First-principles data

Ag2NiSn [Pmm2], +1.5% biaxial strain in the (001) plane
functional: PBE
volume: 17.4 Å³ per atom

γ-TaNO, under uniaxial strain of -1.6% in the [100] direction
functional: MACE-MPA-0 (machine-learned potential)
volume: 13.8 Å³ per atom
expt.: unstrained TaNO (C2/m): volume = 13.51 Å³/atom (diffraction)

Si3CO8 [C2, no. 5], under biaxial strain of +1.5% in the (001) plane
functional: GLLB-SC
computed smallest direct gap: 9.798 eV

Si2GeSn [P3m1], -2% biaxial strain in the (0001) plane
functional: PBE
strain normal to the (0001) plane: 0.717 %

TiP-type HfP
functional: TPSS
remark: doubtful: it includes the strain energy of another functional's geometry
formation energy: -1.34 eV per atom

SnMoS4 [P-6m2, no. 187], under biaxial strain of +2% in the (0001) plane
functional: PET-OMat-S+D3(BJ) (machine-learned potential)
remark: without LO-TO splitting
highest zone-center phonon: 397 cm⁻¹

Cu6GaSn [Pmm2, no. 25], (001)-plane biaxial strain: +1.6%, cell clamped out of plane
functional: PBEsol
remark: doubtful: the k-mesh, or the interpolation on it, may be too coarse
density of states within about 0.2 eV of the Fermi level: 0.294 states/eV per atom

Cr3Te [Fm-3m, no. 225]
functional: PW91
remark: doubtful
magnetic moment: 0.00 μB per atom